Simulation summary

HfTaNb2N4 in No. 123
functional: SevenNet-0 (machine-learned potential)
bulk modulus B: 269 GPa

CsHoCoSe3 in Cmcm
functional: GGA-PBE
remark: 4f levels left out
calculated gap between occupied and unoccupied bands at the sampled k-points (may overestimate the band gap, reported as 0 below 0.1 eV): 0.18 eV

InAl5P2As4 in No. 25
functional: SCAN
remark: doubtful: it includes the strain energy of another functional's geometry
ΔE_f: -0.58 eV per atom

Ga2AlP3 in Imm2
functional: GGA-PBEsol
lattice constant a: 3.853 Å
b-axis lattice constant: 11.56 Å
lattice constant c: 5.448 Å
mass density: 3.550 g/cm^3
mean NN distance: 2.357 Å

Rb in Im-3m
functional: r²SCAN
density of states within about 0.2 eV of the Fermi energy: 0.820 states/eV per atom
mean magnitude of the group velocity on the Fermi surface: 8.241 10⁵ m/s
Voigt–Reuss–Hill shear modulus: 1.00 GPa
E_VRH: 2.67 GPa
single-crystal elastic constant C11: 3.16 GPa
single-crystal elastic constant C12: 2.40 GPa
experimental value: shear modulus = 0.91 GPa (bcc, 298 K), Young's modulus = 2.35 GPa (bcc), C11 = 2.96 GPa (single crystal, 298 K), C12 = 2.44 GPa (single crystal, 298 K)

K2CuF4 (potassium tetrafluorocuprate(II)) in No. 14
functional: GGA-PBE
V/N: 17.5 Å3/atom
experimental value: K2CuF4 (I4/mmm): volume = 15.64 Å³/atom (diffraction)

TiCu3O4 in No. 10, at 3 GPa
functional: r²SCAN
maximum spin magnetic moment on a single atom: 0.618 Bohr magnetons

Co3Ni4Cu3 in No. 156
functional: AM05
calculated VBM–CBM gap: 0.00 eV